| compound | symmetry | system | expt. | method | remark | result |
|---|---|---|---|---|---|---|
| Ca2Pt2Ge | Fdd2 | - | - | MACE-MPA-0 (machine-learned potential) | - | E_form -0.95 eV per atom |
| vanadium monoboride (VB) | Pnma | (001) facet, 4.3 Å film | - | HSE06 | - | DOS within ~0.2 eV of E_F 0.294 states/eV per atom |
| VNICl3 | - | S substituting for Cl (site 3 of 3) in a sheet, 8.33% S | - | r²SCAN | doubtful | ionisation energy 6.81 eV |
| In3VO4 | Imm2 | - | - | MS1 | - | electron band mass 0.72 mₑ |
| MgGa2SnN4 | I-42m | lead on the tin site (Pb_Sn), 1 in 4 | - | HSE06 | - | computed max. energy gap near E_F 2.165 eV; computed E_LUMO − E_HOMO 2.165 eV |
| ordered InP0.75As0.25 | Pmm2 | antimony on the arsenic site (Sb_As), 1 in 4 | - | r²SCAN+SOC | - | substitution energy 0.56 eV |
| PtNiCuRu | Imm2 | - | - | r²SCAN | - | E_form 0.13 eV per atom |
| Co3Sn4 | R-3m | - | - | GGA-PBEsol | - | average volume per atom 17.6 Å³ per atom |
| Ge5Si2C | Pm | - | - | GFN1-xTB (tight binding) | - | DOS within ~0.4 eV of E_F 0.196 states/eV per atom |
| Ca5ZnPb3 | P6_3/mcm | - | - | LDA | - | DOS within ~0.4 eV of E_F 0.618 states/eV per atom |
| Y6In2NO | Fm-3m | - | - | r²SCAN | - | DOS within ~0.4 eV of E_F 0.478 states/eV per atom |
| Sr4MgZn3 | I4/mmm | - | - | MACE-MPA-0 (machine-learned potential) | - | E_form -0.14 eV per atom |
| CeRhIn5 | P4/mmm | Ru substituting for Rh, 1 in 4 | - | GGA-PBEsol | - | total spin moment per cell 2.575 μB; maximum atom-resolved spin moment 0.539 μB |
| BaAu2GaGe | P4/nmm | (100) facet, 6.9 Å film | - | GGA-PBEsol | - | E_surf 0.84 J/m2 |
| FeNi2 | P-3m1 | manganese on the nickel site (Mn_Ni), 1 in 18 | - | PBEsol+DMFT | - | largest long-lived d-shell local moment in the paramagnetic state 3.153 μB; maximum instantaneous local moment of a d shell 3.410 μB |
| NbRu2Fe | P4/mmm | (110) facet, 6.6 Å film | - | optB86b-vdW+SOC | - | DOS within ~0.2 eV of E_F 1.055 states/eV per atom; maximum atom-resolved spin moment 2.847 μB; largest single-atom μ_orb (magnitude) 0.087 μB |
| BeAg2SiTe3Se | P1 | - | - | HSE06 | - | mean separation ⟨d⟩ between selenium and its 4 closest neighbors 2.490 Å |
| Ag2CrGaF8 | Cmmm | neutral fluorine monovacancy (V_F) (next to 1 Cr), 24-atom cell, from the pure elements | - | GGA-PBEsol | - | defect formation energy 4.18 eV |
| Mn3Cr7FeSi5 | R3m | - | - | GGA-PBEsol | doubtful | E_form -0.21 eV per atom |
| TiRh4Zn2Al | P4/mmm | tantalum on the titanium site (Ta_Ti), 1 in 4 | - | r²SCAN+SOC | - | DOS within ~0.4 eV of E_F 0.215 states/eV per atom |
| Al4Zr2C5 | C2/m | Br substituting for C (next to 6 Zr), 1 in 15 | - | r²SCAN | - | a 5.876 Å; unit-cell parameter b 3.393 Å; cell length c 13.99 Å; average bond length at the dopant site (6 nearest neighbors) 2.668 Å; volumetric strain based on volume per atom 4.359 % |
| CaZnPtGe2 | I-4m2 | (100) facet, 6.2 Å film | - | r²SCAN | - | computed VBM–CBM gap 0.00 eV |
| LaScZn2 | P4/mmm | Y substituting for La, 1 in 8 | - | HSE06 | doubtful: it includes the strain energy of another functional's geometry | substitution energy -0.09 eV |
| Sn3O4 | P21/c | Au substituting for Sn (3-fold site), 1 in 12 | Sn3O4 (P21/c): band gap 2.61 eV (nanostructure, diffuse reflectance) | HSE06 | doubtful | computed max. energy gap near E_F 0.456 eV |